DFT results

At the r²SCAN+D3(BJ) level, TaZrS4 (P2/m) shows a cell volume per atom of 20.8 Å³/atom.

According to DFT (PBE), VTiO₄ (I4̄m2) has a net magnetization of 0.16 Bohr magnetons per atom.

At the WC level, gamma′-tetrairon nitride shows a net magnetization of 1.78 Bohr magnetons per atom. In the lab, it shows a saturation moment per atom of 1.8 μB (γ', 0 K).

At the DFT (PBEsol) level, Sn₂Cu₂AuAg₃ (Amm2) (at 20 GPa) shows a distance from Ag to its farthest first-shell neighbor of 2.844 Å and a volume change of -11.97 %.

According to DFT (PBE), Nb₂SrBa₃O₉ (P6₃/mmc) (at 2 GPa) has a direction-averaged hole mass mh (harmonic mean) of 2.366 m0.

At the DFT (PBE) level, ordered GaP₀.₅As₀.₂₅Sb₀.₂₅ (P4̄2m) (on the lattice of In4P2AsSb) shows a mean nearest-neighbour distance of 2.653 Å and an average distance from the Ga site to its 4 nearest neighbors of 2.681 Å.

At the DFT (PBE) level, Ba2SrZr2SnO9 (P3m1) (+1% biaxial strain in the (0001) plane) shows a strain energy per atom of 2.377 meV atom⁻¹ and a direction-averaged in-plane stress σip (positive for tension) of 2.779 GPa.

At the DFT (PBEsol) level, spinel MgIn2O4 (Fd-3m) (at 10 GPa) shows a cell volume per atom of 12.1 Å³/atom.

According to PET-OMat-S (machine-learned potential), bismuth chromite (BiCrO₃) (R32) (-2% uniaxial strain along [0001]) has a lowest ω_opt(Γ) (< 0 if imaginary) of 102.0 cm^-1.

According to r2SCAN meta-GGA, aluminum tantalate (AlTaO₄) (Cmc2₁) (+4.5% shear strain between [001] and [010]) (remark: doubtful) has a direction-averaged hole mass mh (harmonic mean) of 1.342 m0.

At the CHGNet 0.3.0 (machine-learned potential) level, Pd (Fm-3m) shows a G_VRH of 30.66 GPa, a Young's modulus E in the Hill approximation of 86.49 GPa, an elastic modulus C11 of 183.1 GPa, an elastic modulus C12 of 150.3 GPa, an elastic modulus C44 of 46.64 GPa and a Voigt-Reuss-Hill Poisson ratio ν_VRH of 0.411. As measured, Pd (Fm-3m) has a shear modulus of 44 GPa (ultrasonic pulse-echo overlap), a Young's modulus of 117 GPa (99.5% purity), a C11 of 227 GPa (fcc, 300 K), a C12 of 177.1 GPa (single crystal, 293 K, ultrasonic), a C44 of 71.7 GPa (at room temperature, on a single crystal) and a Poisson's ratio of 0.39 (fcc).

According to mBJ, NbPb₂ScO₆ (Pmm2) (remark: doubtful) has a direction-averaged hole mass mh (harmonic mean) of 0.677 m0.

At the RPBE level, ordered Al₀.₅Ga₀.₅As (P3m1) shows a cell volume per atom of 24.2 Å³/atom.

According to SevenNet-l3i5 (machine-learned potential), YAuCu4 (F-43m) has a cell volume per atom of 15.1 Å³/atom.

According to PBE0@PBE, Pt₃InAgO₈ (R3m) has a calculated lowest direct bandgap of 3.186 eV.

At the PET-OMat-S (machine-learned potential) level, GaCu₂Ag (F4̄3m) shows an E_f of 0.03 eV per atom.

At the r2SCAN meta-GGA level, a nanosheet of SnSb₂Se₂Te₂ (remark: doubtful) shows a conduction band minimum below the vacuum level of 4.29 eV.

According to DFT (PBE), TiNb₂TaN₄ (R3m) has a volumetric mass density of 9.294 g cm⁻³, a mean nearest-neighbour distance of 2.176 Å, an a of 3.090 Å, a c of 30.52 Å and an average distance from the Ti site to its 6 nearest neighbors of 2.153 Å.

At the DFT-LDA level, VMnLiF₆ (P4₂nm) shows a DOS within ~0.4 eV of EF of 0.448 states/eV per atom, a DOS spin polarization near EF of 100 % and a largest atomic spin magnetic moment of 4.365 μB.

At the DFT (PBEsol) level, ZnCd₂N₂ (I4/mmm) shows a cell volume per atom of 14.5 Å³/atom.

At the GW (G0W0@PBE) level, zinc oxide (ZnO) (P6₃/mmc) shows a calculated lowest direct bandgap of 1.898 eV. Measurements on ZnO (P63mc) find a band gap of 3.44 eV (0 K).

At the HSE06@PBE level, ordered In₀.₅Ga₀.₅S₀.₅Se₀.₅ (R3m) shows a calculated energy band gap of 1.56 eV.

According to HSE06@PBE, ordered Sn₀.₅GeSi₁.₅N₄ (C2/m) (+2.4% uniaxial strain along [100]) has a calculated lowest direct bandgap of 2.260 eV.

At the GFN1-xTB (tight binding) level, HfTi3O8 (Cm) (+4.5% shear strain between [100] and [010]) shows a strain energy per atom of 2.441 meV atom⁻¹ and a shear stress τ of 1.600 GPa.